DFT results

Calculations on orthorhombic LaYPt2 (space group Amm2, #38) with DFT (LDA) yield a mean atomic volume of 22.3 Å³/atom.
Calculations on hexagonal Hf6NiGe2 (space group P-62m, #189) (ε = +1% along [0001], all other strain components zero) with DFT-r2SCAN yield a density of states within about 0.2 eV of the Fermi energy of 0.840 states/eV per atom, an energy relative to the unstrained structure of 1.050 meV per atom and a stress along the uniaxial loading direction (positive for tension) of 1.631 GPa.
Calculations on zeta′-Au5Sn with DFT-PBEsol yield a heat of formation of -0.06 eV per atom. When Au5Sn (R32) is measured, the formation enthalpy is -34.8 kJ/mol (ζ′, hcp).
Calculations on cubic Laves phase LaPt2 with vdW-DF3-opt1 yield a heat of formation of -1.09 eV per atom.
With rev-vdW-DF2, we obtain for Sr2PtGe (space group Amm2) a mean atomic volume of 28.9 Å³/atom.
Calculations on monoclinic Au3Al2RhS6 (space group C2/m, #12) with DFT-PBEsol yield a calculated E_g of 1.45 eV.
With DFT-r2SCAN, we obtain for NaLuS2 (space group R-3m) a mean atomic volume of 21.6 Å³/atom. Experiment gives it a volume of 21.69 Å³/atom (300 K, diffraction).
Calculations on ScVO4 (space group C2/m) with r2SCAN+D3(BJ) (remark: doubtful) yield a harmonic average of the effective mass of holes over crystal directions of 2.865 m_e.
With TM, we obtain for NbMoSe3Te (space group P3m1) (remark: doubtful: it includes the strain energy of another functional's geometry) a heat of formation of -0.69 eV per atom.
Calculations on trigonal Mg2Hg2Se3Te (space group P3m1, #156) (under biaxial strain of +1% in the (0001) plane) with DFT-HSE06 yield a calculated E_g of 0.82 eV.
With PET-OMat-S (machine-learned potential), we obtain for orthorhombic Ta2NbVN4 (space group Pmm2, #25) a lowest zone-centre optic mode frequency (negative when imaginary) of 179.2 cm⁻¹.
With DFT-r2SCAN, we obtain for NaRhS2 (space group P-3m1) (+2% uniaxial strain along [11-20]) an energy relative to the unstrained structure of 2.964 meV per atom and a stress along the uniaxial loading direction (positive for tension) of 2.676 GPa.
Calculations on hexagonal InGaO3 (-1.5% strain applied along the [11-20] axis) with DFT-r2SCAN yield an ε(0) of 11.7.
With HISS, we obtain for orthorhombic In2PAs (space group Pmn2_1, #31) a calculated E_g of 1.14 eV.
Calculations on trigonal Sn3Ge4C (space group P3m1, #156) (at 6 gigapascals) with DFT-r2SCAN yield a lowest zone-centre optic mode frequency (negative when imaginary) of 14.94 cm⁻¹.
With PET-OMat-S (machine-learned potential), we obtain for trigonal Sn4Ge7C (space group P3m1, #156) a single-crystal elastic constant C44 of 21.46 GPa, a Poisson's ratio (Voigt–Reuss–Hill average) of 0.310, a Vickers hardness (empirical model) of 3.120 GPa, an isotropic aggregate V_P of 3.756 km/s, a polycrystalline transverse sound velocity of 1.972 km/s and a θ_D from the mean sound velocity of 221.9 K.